tetragonal BaFCl [P4/nmm], (001) in-plane biaxial strain of +1.5%
functional: HSE06@PBE
calculated lowest direct band-gap energy E_dir: 6.890 eV

In3Al2P5 [I-4m2], -1% biaxial strain in the (001) plane
functional: PBEsol
calculated lowest direct band-gap energy E_dir: 1.218 eV
lab value: In3Al2P5 (alloy, P63mc): band gap = 2.23 eV (nanostructure, 300 K, photoluminescence)